DFT results

trigonal TaNbN2 (P-3m1), lattice parameters set to TaMoN2 values by LAK => DOS near EF (about ±0.4 eV) 0.251 states/eV per atom
cubic CaSiO3 perovskite, uniaxially strained by -1.5% along [001] by DD-RSH-CAM => calculated band-gap energy 7.48 eV
VHg (P21/m) by AM05 => formation enthalpy 0.26 eV atom⁻¹
Zr4TiN5 (R-3m) by LDA (VWN) => DOS near EF (about ±0.2 eV) 0.367 states/eV per atom
monoclinic SnGe12C3 (Pm) by r²SCAN => formation enthalpy 0.45 eV atom⁻¹
orthorhombic Hf2Ti2N (Cmmm) by PET-OMat-S (machine-learned potential) => volume 16.6 A^3/atom
orthorhombic Sr2SnO4 (Cmce) by HSE => calculated band-gap energy 4.61 eV; vs experimental value: optical gap 4.6 eV (roughly, at an unstated temperature, by optical absorption)
PdIn (C2/m) by HSE => polycrystalline transverse sound velocity 2.115 km/s, Debye temperature ΘD from the average sound velocity 265.9 K
tetragonal Fe2PtPdNi4 (P4/mmm) by EAM (force field) => bulk modulus K 163 GPa
orthorhombic Sr2Pd2Al (Fdd2), ε_biax = +1% in the (001) plane by GGA-PBEsol => volume 24.2 A^3/atom; vs experimental value: unstrained Sr2Pd2Al (Fdd2): volume 24.52 Å³/atom (293 K, diffraction)
In3Al4P4As3 (R3m) by r²SCAN => orientationally averaged effective hole mass (harmonic average) 0.265 mₑ
rhombohedral Ba2BiSbO6, ε_biax = +1% in the (0001) plane by G0W0+BSE => median of the optical transition energies 7.278 eV
tetragonal BaPr2Sc2O7 (I4/mmm) by r²SCAN => max. atomic spin moment ms 1.819 Bohr magnetons
Cd3Hg4STe6 (R3m) by PET-OMAD-S (machine-learned potential) (remark: without LO-TO splitting) => highest Γ-point phonon frequency 241 1/cm
trigonal PbTiAs2O8 (P-3) by TASK => onset of the high-absorption region (α ≥ 10/μm) 4.327 eV, power reflection coefficient at 589 nm 11.78 %, index of refraction n for 589 nm light 2.045, imaginary part of the refractive index at 589 nm 0.000, index of refraction n for 193 nm light 2.333, imaginary part of the refractive index at 193 nm 0.601
monoclinic SrGaTaO5 (C2/c) by LAK (remark: doubtful: it includes the strain energy of another functional's geometry) => formation enthalpy -3.06 eV atom⁻¹
rhombohedral Ga2TeS (R3m), uniaxially strained by -3% along [1-100] by HSE06+D3 => calculated direct band gap 1.238 eV, energy relative to the unstrained structure 6.379 meV per atom, applied uniaxial stress (σ > 0 for tension) -2.525 GPa
tetragonal Nb3Mo2Al (P4/mmm) by HSE => elastic stiffness coefficient c33 308.7 GPa, elastic stiffness coefficient c44 71.86 GPa, VRH Poisson's ratio 0.309, polycrystalline P-wave velocity 6.186 km/s, polycrystalline transverse sound velocity 3.251 km/s, Debye temperature ΘD from the average sound velocity 424.2 K
monoclinic Sr2CuPBi (P21/m) by LDA => volume 27.7 A^3/atom
C38H22 (P21/c), at 1 GPa by LDA (remark: doubtful) => average electron effective mass 2.79 mₑ
monoclinic Mg2Cd4Se2S3Te (Cm), strained +3.6% in shear between [100] and [010] by GW (G₀W₀@r2SCAN) => calculated band-gap energy 2.18 eV
MnCu3Zn4 (P4/mmm), +1.5% biaxial strain in the (100) plane, other dimensions held by r²SCAN => DOS near EF (about ±0.2 eV) 0.303 states/eV per atom, spin polarisation near the Fermi level -12.12 %, max. atomic spin moment ms 3.816 Bohr magnetons
rhombohedral PN9 (R-3) by r2SCAN+rVV10 => average electron effective mass 1.82 mₑ
orthorhombic Ir4AgCu (Amm2), uniaxially strained by -1.2% along [010] by HISS+SOC => calculated band-gap energy 0.00 eV
epsilon-Ti2N, uniaxially strained by -1.5% along [001] by vdW-DF-cx => DOS near EF (about ±0.2 eV) 0.476 states/eV per atom
V2Se3Te (R3m), on the lattice of Mo2Se3Te by r2SCAN+rVV10 => net magnetic moment μ 0.34 Bohr magnetons per atom
La3TiSb5 (P63/mcm) by GGA-PBEsol (remark: doubtful: the k-mesh, or the interpolation on it, may be too coarse) => DOS near EF (about ±0.4 eV) 0.456 states/eV per atom
hexagonal MoIr3Co2 (P-6m2), lattice parameters set to MoCu3Co2 values by r²SCAN => mean NN distance 2.562 Å, average of the 12 shortest interatomic distances from the Ir site 2.591 Å
rhombohedral AlMoCo10 (R-3) by GGA-PBEsol => net magnetic moment μ 0.90 Bohr magnetons per atom
tetragonal CaTiO3, strained +0.75% in shear between [100] and [001] by r2SCAN0 => calculated band-gap energy 4.89 eV; vs experimental value: unstrained CaTiO3 (perovskite): band gap 3.5 eV (approximate value)
tetragonal ScNbMn4 (P4/mmm) by PET-OMat-S (machine-learned potential) => bulk modulus K 155 GPa
orthorhombic Ni5Si (Pmmn), ↑↓↑↓ spin stacking of (100) planes by MS-PBEl => calculated band-gap energy 0.00 eV